When Pd3Mn [Pm-3m, cubic] is calculated with PBE, the net moment is 1.09 μB per atom. We ran PBE+D3(BJ) on TiMoSSe3 [P3m1] and found that its volume is 19.7 Å³ per atom. When GaScSi2O7 [C2] is calculated with PBE, the mean electron mass is 0.62 electron masses. We ran LDA on GaScMgO4 [R3m, rhombohedral] ((0001) biaxial strain, ε = +0.8%) and found that its mean electron mass is 0.41 electron masses. We ran WC on a two-dimensional crystal of TiSSe (constrained to the SnSSe lattice) and found that its electron affinity is 5.51 eV. We ran PBEsol on Mo2VN3 [P-6m2, hexagonal] and found that its density is 8.373 g/cm³, its mean distance to the nearest neighbour is 2.117 Å, its lattice constant a is 2.809 Å, its lattice constant c is 8.265 Å and its mean distance from the Mo site to its 6 nearest neighbours is 2.150 Å. We ran PBE+D4 on NaBiO2 [C2/c] (+1.5% uniaxial strain along [001]) and found that its calculated smallest direct gap is 0.811 eV. When FeMn3Si4 [R3, rhombohedral] is calculated with PBE, the lattice constant a is 6.370 Å, the lattice constant c is 7.766 Å, the density is 6.079 g/cm³ and the mean distance to the nearest neighbour is 2.276 Å. We ran PET-OMat-S (machine-learned potential) on ordered W0.5Mo0.5N [P6_3/mmc, hexagonal] and found that its bulk modulus is 378 GPa. When ordered GeSe0.5Te0.5 [Pmn2_1, orthorhombic] (applied [001]–[010] shear of +1.12%) is calculated with rev-vdW-DF2 (remark: doubtful: the cells may differ in a second way, such as a distortion that only some of them made, so their differences needn't come from the stated change), the calculated band gap is 0.25 eV. We ran PBE on calcite-type ScBO3 [R-3c] (+3.6% biaxial strain in the (0001) plane, other dimensions held) and found that its energy relative to the unstrained cell is 33.11 meV/atom and its mean in-plane stress, positive in tension is 13.72 GPa. When gamma-Ni is calculated with revTPSS, the density of states within about 0.2 eV of the Fermi level is 1.451 states/eV per atom, the mean Fermi velocity is 3.129 10⁵ m/s, the spin polarisation near the Fermi level is -77.15 %, the shear modulus (Hill average) is 114.6 GPa, the Young's modulus (Hill average) is 297.0 GPa and the elastic constant C11 is 335.1 GPa. In the lab, it shows a shear modulus of 77 GPa, a Young's modulus of 200 GPa (fcc) and a C11 of 245 GPa (single crystal, 300 K). We ran r2SCAN on a two-dimensional crystal of Sn2AsPCl2 and found that its hole mass (harmonic mean over directions) is 0.231 m_e. We ran PET-OMat-S+D3(BJ) (machine-learned potential) on CuPt-ordered GaP0.5As0.5 and found that its energy relative to the P3m1 order with 33% unlike pairs is 0.062 meV/atom. When InCoAu2 [P3m1, trigonal] (constrained to the Au2AgIn lattice) is calculated with PBEsol, the net moment is 0.42 μB per atom. We ran PBEsol on HfTi2O6 [P-3m1] and found that its calculated band gap is 1.55 eV. We ran HSEsol on ordered Al0.75Ga0.25Bi [P-43m, cubic] ((001) biaxial strain, ε = -1%) and found that its calculated band gap is 0.00 eV. We ran PBEsol on NiSi [Pmmn] (-4.5% uniaxial strain along [001], other dimensions held) (remark: without LO-TO splitting) and found that its top optical phonon is 503 cm⁻¹. Experimentally, NiSi (Pnma) has a highest zone-centre phonon of 398 cm⁻¹ (film, Raman scattering at room temperature). We ran HSE06 on TiGeO4 [Pmmm] (-1% uniaxial strain along [100]) and found that its calculated smallest direct gap is 3.027 eV. We ran PET-OMat-S (machine-learned potential) on CuAgCeGe2 [I-4m2, tetragonal] ((001) biaxial strain, ε = -0.5%) and found that its volume is 19.1 Å³ per atom. When Mn2BaAs2 [I4/mmm, tetragonal] is calculated with CHGNet 0.3.0 (machine-learned potential), the volume is 21.6 Å³ per atom. We ran PBE on AlLuSe3 [C2/m, monoclinic] and found that its hole mass (harmonic mean over directions) is 0.367 m_e. We ran PET-MAD-S 1.6 (machine-learned potential) on NaTl [Fd-3m] (+3% biaxial strain in the (110) plane) and found that its volume is 27.4 Å³ per atom. Measurements on unstrained NaTl (Fd-3m) find a volume of 25.97 Å³/atom (diffraction). When CrAgS2 [C2/m, monoclinic] (+2.4% biaxial (001) strain at constant perpendicular cell length) is calculated with AM05, the net moment is 0.00 μB per atom.